Simulation summary

formula; symmetry; case; functional; remark; result; measured
hexagonal Sb2Te; -; under biaxial strain of +0.75% in the (10-10) plane; rVV10; without LO-TO splitting; ω_max(Γ) 162 1/cm; Sb2Te (P-3m1): highest zone-centre phonon = 162 cm⁻¹ (film, Raman at room temperature)
TiCrNiAl; F-43m; -2.4% uniaxial strain along [001]; r²SCAN; without LO-TO splitting; ω_max(Γ) 330 1/cm; -
monoclinic CN2Nb2Ta; No. 8; -; r²SCAN; -; E_form -1.01 eV/atom; -
Fr2PdH6; Fm-3m; at 3 GPa; DD-PBE0; -; calculated Eg 5.44 eV; -
tetragonal Au4Cd2La5Y; No. 107; -; PBEsol; -; "elastic modulus C33 78.88 GPa; elastic modulus C44 21.01 GPa; ν (Hill average) 0.374; longitudinal sound speed in the polycrystalline material 3.092 km/s; polycrystalline shear wave velocity 1.387 km/s; Debye temperature from elastic constants 157.0 K"; -
trigonal C2Mo2NbTa; No. 156; -; MACE-MPA-0 (machine-learned potential); -; "elastic modulus C44 82.13 GPa; ν (Hill average) 0.333; longitudinal sound speed in the polycrystalline material 6.299 km/s; polycrystalline shear wave velocity 3.154 km/s; Debye temperature from elastic constants 447.7 K"; -
SnPbC3Si3; Pm; -; MACE-MPA-0 (machine-learned potential); -; E_form 0.45 eV/atom; -
cubic Ag7Si; No. 225; -; MACE-MPA-0 (machine-learned potential); without LO-TO splitting; ω_max(Γ) 160 1/cm; -
monoclinic O6SrW2; No. 12; under biaxial strain of -0.5% in the (001) plane; HISS+SOC; -; "calculated direct gap Eg,dir 3.119 eV; strain energy 0.782 meV per atom; avg. in-plane stress (+ = tension) -1.737 GPa"; -
monoclinic GaS2Sb; No. 13; -; r2SCAN+rVV10; -; electronic DOS in a window of about ±0.4 eV centered on the Fermi energy 0.122 states/eV per atom; -
tetragonal Cs4CuO2RbSe; No. 123; -; LDA; doubtful; direction-averaged hole mass mh (harmonic mean) 2.065 m_0; -
BaTa2As2O11; R-3m; -1.2% biaxial strain in the (11-20) plane; LDA; -; calculated direct gap Eg,dir 2.590 eV; -
CsRbHOCl; P1; +1.5% biaxial strain in the (001) plane, other dimensions held; HSE06; -; lowest zone-center optical phonon frequency (negative if imaginary) 34.30 1/cm; -
RbKAuSb; P21/m; -; PBEsol; without LO-TO splitting; ω_max(Γ) 181 1/cm; -
trigonal Mg2SnTe3; No. 164; -; r²SCAN; -; cell volume per atom 28.5 Å3/atom; -
tetragonal ordered AlP0.8Sb0.2; No. 82; -; MGGAC; -; calculated Eg 2.17 eV; -
tetragonal AlB4N5; No. 119; -2% axial strain in the [110] direction; PET-MAD-S 1.6 (machine-learned potential); -; "strain energy 4.084 meV per atom; σ_uniaxial (tensile > 0) -9.760 GPa"; -
trigonal ordered In0.5Al0.5Sb; No. 156; -; sX-LDA; -; calculated Eg 0.89 eV; -
Ag2ScAlO4; P-6m2; 2 + 2 superlattice; r²SCAN; doubtful; direction-averaged hole mass mh (harmonic mean) 1.564 m_0; -
Cu2SiS2Se; Imm2; -; PBEsol; -; "lowest zone-center optical phonon frequency (negative if imaginary) 70.46 1/cm; average lattice thermal conductivity at room temperature 6.262 W m⁻¹ K⁻¹; average κL at room temperature (isotopically pure) 6.331 W m⁻¹ K⁻¹"; -
hexagonal Ir5Ni; No. 187; at the lattice parameters of NiCu5; r²SCAN; -; "electronic DOS in a window of about ±0.2 eV centered on the Fermi energy 0.943 states/eV per atom; intraband plasma frequency ωp (isotropic average) 9.004 eV; Drude ħω_p (ab-plane component) 9.298 eV; ħω_p,c 8.385 eV; direction-averaged ρλ 4.259 10⁻¹⁶ Ω m²; ρ0λ within the basal plane 4.275 10⁻¹⁶ Ω m²"; -
monoclinic BrCl2HRb4; No. 10; -; r²SCAN; -; static relative permittivity 6.8; -
Bi2InSe4Cl; C2/m; -; PBEsol; -; E_form -0.53 eV/atom; -
cubic Al4N3P; No. 221; -; HISS; -; calculated Eg 2.33 eV; -
orthorhombic HgLi2S2Se2Si; No. 42; -; r2SCAN+SOC; doubtful; direction-averaged hole mass mh (harmonic mean) 0.992 m_0; -
NiAs-type niobium monosulfide; -; NiAs-type input structure; PBEsol+DMFT; -; calculated Eg 0.00 eV; -
W3Mo5; Im-3m; -; HSE06; -; electronic DOS in a window of about ±0.2 eV centered on the Fermi energy 0.411 states/eV per atom; -
cubic BeS4Zn3; No. 215; -; GLLB-SC; -; me* 0.25 m_0; -
rhombohedral Al3Ga2P2Sb3; No. 160; -; PBEsol; -; "direction-averaged hole mass mh (harmonic mean) 0.152 m_0; polycrystalline shear modulus in the Voigt-Reuss-Hill approximation 35.25 GPa; modulus of elasticity (Hill average) 89.13 GPa; elastic modulus C11 115.9 GPa; elastic modulus C12 38.70 GPa"; -
cubic manganese aluminum (MnAl); No. 221; -; v2-sregTM; -; "electronic DOS in a window of about ±0.2 eV centered on the Fermi energy 0.795 states/eV per atom; average electron speed at the Fermi level 3.710 10⁵ m/s; spin polarisation in the vicinity of the Fermi level -5.86 %; max. atomic spin moment ms 2.752 μB"; MnAl (τ, P4/mmm): ordered moment = 1.94 μB (for Mn)
orthorhombic AuCuRhSc; No. 47; -; r2SCAN+SOC; -; E_form -0.67 eV/atom; -
rhombohedral AsGa4N2P; No. 160; -; HSE06; -; calculated Eg 0.00 eV; -